Calculated properties

Within r2SCAN, Pd₂F₅ [P1̄] is found to have a mean density of states in a window of roughly ±0.4 eV centred on EF of 0.455 states/eV per atom.
InGaAl4N2P4 [Cm] was studied in PBEsol, where its bulk modulus B equals 103 GPa.
The Li_Cu defect (site 5 of 5) in Al₃Cu₈Ni [C2] (substituted fraction x = 1/32) was studied in BEEF-vdW (remark: doubtful: it includes the strain energy of another functional's geometry), where its substitutional energy equals -0.08 eV.
Within HSE06, a neutral Ca-on-Au antisite in CaAu2In [Fm-3m] (32-atom cell, from the pure elements) (remark: doubtful: it includes the strain energy of another functional's geometry) is found to have an energy of formation of 0.61 eV.
Cu₄AgTb [F4̄3m] was studied in r2SCAN, where its mean density of states in a window of roughly ±0.4 eV centred on EF equals 1.042 states/eV per atom, its spin polarisation of the electronic states near the Fermi level equals -56.99 % and its maximum local spin moment equals 6.068 μB.
The (110) face of WTiB₂ [Amm2] (6.6 Å thick film) was studied in rVV10, where its mean density of states in a window of roughly ±0.2 eV centred on EF equals 0.454 states/eV per atom.
The v_In× defect (site 1 of 7) in In₇As₆Sb [P1] (supercell size: 28 atoms, reference: pure elements) was studied in r2SCAN+D3(BJ)-ATM (remark: doubtful: it includes the strain energy of another functional's geometry), where its energy of formation equals 3.57 eV.
Within RS-DDH, the As_O defect (next to 1 Sn) in K2NiF4-type SnBa₂O₄ (substituted fraction x = 1/20) is found to have a total magnetic moment per cell of 1 μB and a maximum local spin moment of 0.383 μB.
Within r2SCAN+rVV10, the (100) face of CrRbI₃ [C2/m] (20.4 Å thick film) is found to have a maximum local spin moment of 3.852 μB.
CrTi₂ [I4/mmm] was studied in r2SCAN, where its a equals 3.071 angstrom, its c equals 9.613 angstrom, its mass per unit volume equals 5.412 g/cm^3, its average nearest-neighbor distance ⟨dNN⟩ equals 2.586 angstrom and its minimum interatomic distance equals 2.586 angstrom.
IrLi₂I₅Br [Cm] was studied in r2SCAN+D3(BJ), where its G_VRH equals 5.15 GPa, its Hill-averaged Young's modulus equals 14.01 GPa and its Poisson's ratio (Voigt–Reuss–Hill average) equals 0.359.
Within LDA, the Zn_Ni defect in NiY₂Ge₃ [P6/mmm] (substituted fraction x = 1/4) is found to have a mean density of states in a window of roughly ±0.4 eV centred on EF of 0.384 states/eV per atom.
Nb2CSe2 [P-3m1] was studied in HSE06, where its mean density of states in a window of roughly ±0.4 eV centred on EF equals 0.213 states/eV per atom.
Within r2SCAN, a neutral S vacancy (site 2 of 2) in La6RhP2S3 [C2/m] (36-atom cell) is found to have a mean density of states in a window of roughly ±0.4 eV centred on EF of 0.565 states/eV per atom.
Within PBEsol+SOC, Ga₅Mn₂Ti [I4/mmm] is found to have a net magnetic moment μ of 0.59 μB/atom.
arsenopyrite-type FeAsSe was studied in r2SCAN, where its theoretical band gap Eg equals 0.54 eV. In the lab, it shows a band gap of 0.6 eV (Arrhenius slope of resistivity).
The Bi_Se defect in zinc-blende MgSe (substituted fraction x = 1/27) was studied in LDA, where its total magnetic moment per cell equals 0.997 μB and its maximum local spin moment equals 0.306 μB.
A two-dimensional (2D) nanosheet of ZrBrCl [P2₁/m] (thickness 1 layer) was studied in HSE06+D3, where its conduction band minimum below the vacuum level equals 3.77 eV.
Within HISS, CuPt₅ [P4/mmm] is found to have a mean density of states in a window of roughly ±0.4 eV centred on EF of 0.885 states/eV per atom.
Within HSE06, Hf4AgPd3Cu4 [I4mm] is found to have a formation energy of -0.47 eV atom⁻¹.
Within PBEsol, the (112̄0) face of Al₅Ga [P6̄m2] (4.3 Å thick film) is found to have a theoretical band gap Eg of 0.00 eV.
A (010)-oriented film of Al₄RhIr (thickness t ≈ 7 Å (ordered-cell indices), Co substitution at the outermost Al sites) was studied in PBEsol, where its average nearest-neighbor distance ⟨dNN⟩ equals 2.417 angstrom, its thickness excluding van der Waals radii equals 5.081 angstrom and its first-neighbor distance from a substitutional site to the film's host atoms equals 2.400 angstrom.
A two-dimensional (2D) nanosheet of SnSe₂ [R3̄m] (5 layers thick) was studied in rVV10, where its theoretical band gap Eg equals 0.00 eV. Experimentally, bulk SnSe2 (phase not stated) has a band gap of 1.0 eV (single crystal, indirect).
A (100)-oriented film of AgMgSr₆ (~9 Å thick ({110} of the parent tetragonal lattice), outermost Mg replaced by Zn) was studied in r2SCAN, where its mean density of states in a window of roughly ±0.2 eV centred on EF equals 1.136 states/eV per atom.